Calculated properties

Q: What does SevenNet-0 (machine-learned potential) give for Cd₂Mg₂HgZnS₆ (Cm)?
A: The V/N is 24.3 A^3/atom.

Q: What does r2SCAN give for In₂AgZn (P4mm)?
A: The V/N is 20.7 A^3/atom.

Task: estimate the r²SCAN-L result for AlVO₄ (C2/m).
Answer: V/N 10.6 A^3/atom

Q: What does r2SCAN give for SrSnP2O8 (P-3)?
A: The V/N is 12.8 A^3/atom.
Measurements on SrSnP2O8 (C2/c) find a volume of 13.23 Å³/atom (293 K, diffraction).

Q: What does AM05 give for Sr₂ZnGa₃Al₄ (P4̄m2)?
A: The V/N is 20.6 A^3/atom.

Q: What does SevenNet-l3i5 (machine-learned potential) give for K₂CdSnS₄ (I4̄2m) (at p = 6 GPa)?
A: The V/N is 22.4 A^3/atom.

Task: estimate the PBEsol result for YZnIn₂ (P4/mmm).
Answer: V/N 21.7 A^3/atom

Q: What does SevenNet-l3i5 (machine-learned potential) give for InB₃N₄ (Cm) ((001) biaxial strain, ε = -0.5%)?
A: The V/N is 9.1 A^3/atom.

Q: What does r2SCAN give for SrLaNO (R3m)?
A: The V/N is 18.1 A^3/atom.

Task: estimate the r²SCAN+D3(BJ) result for SrO₂ (Cmcm) ((001) biaxial strain, ε = -1%).
Answer: V/N 16.8 A^3/atom
Experimentally, unstrained SrO2 (I4/mmm) has a volume of 13.76 Å³/atom (diffraction).

Task: estimate the r²SCAN+rVV10 result for Co2FeAl (Fm-3m).
Answer: V/N 11.2 A^3/atom

Task: estimate the PBEsol result for full-Heusler Ba₂AuSb.
Answer: V/N 33.4 A^3/atom